DFT results

When undoped CdTe (F-43m) is measured, the band gap is 1.44 eV. optB88-vdW predicts that Au substituting for Cd in cinnabar-type CdTe (P3121) (1 in 12) has a calculated maximum gap around the Fermi energy of 0.275 eV and a calculated energy separation between the highest filled and lowest empty states of 0.000 eV.
PBEsol predicts that a neutral Al vacancy in La3CuAl3Si2 (P31m) (27-atom cell, from the pure elements) has an energy of formation of 1.5 eV.
HSE06 predicts that Br_{Cl}^{0} in SrClBr (P4/nmm) (24 atoms per supercell, pure elements as reference) (remark: doubtful: it includes the strain energy of another functional's geometry) has an energy of formation of 0.5 eV.
MS0 gives a (001) slab of HfPdAu2 (Pmmn) (d_slab = 20.0 Å) a work function Φ of 4.7 eV.
r2SCAN predicts that a (001) slab of Au5Ag2In3 (C2/c) (d_slab = 5.2 Å) has an extent of the slab's atomic coordinates along the surface normal of 4.017 Å.
PBEsol predicts that Ga4Al3InAs6Sb2 (Cm) has a mixing energy relative to Ga2Al2As3Sb and Ga2In2As3Sb in the Cmm2 structure of 5.151 meV atom⁻¹.
MACE-MPA-0 (machine-learned potential) predicts that Ta8Nb (I4/mmm) has a stiffness matrix element C44 of 31.86 GPa, a Poisson's ratio (Hill) of 0.423, a polycrystalline longitudinal sound velocity of 3.918 km s⁻¹, a vt (polycrystal) of 1.431 km s⁻¹ and a θD from elastic constants of 183.6 K.
PBEsol predicts that Ca5PdAg4 (P4/mmm) has a cell volume per atom of 23 Å^3/atom.
vdW-DF3-opt2 predicts that a thin (11-20)-oriented layer of Sc4InAl (film thickness ~7 Å) has a calculated band gap Eg of 0.0 eV.
PBEsol gives Ge_{P} (site 2 of 2) in Na2CaP2O7 (sodium calcium pyrophosphate) (P-1) (1-in-8 replacement) a net magnetic moment of the simulation cell (spin only) of 1 Bohr magnetons and a maximum site-projected spin moment of 0.248 Bohr magnetons.
HSE06 gives Lu_{Sc} in CsScS2 (P6_3/mmc) (1-in-8 replacement) a calculated maximum gap around the Fermi energy of 2.723 eV and a calculated energy separation between the highest filled and lowest empty states of 2.723 eV.
PBEsol predicts that Pt_{Sn}^{0} in Sc2PtSn (P2_1/m) (cell size N_atoms = 32) has an average DOS within approximately ±0.4 eV of the Fermi level of 0.501 states/eV per atom.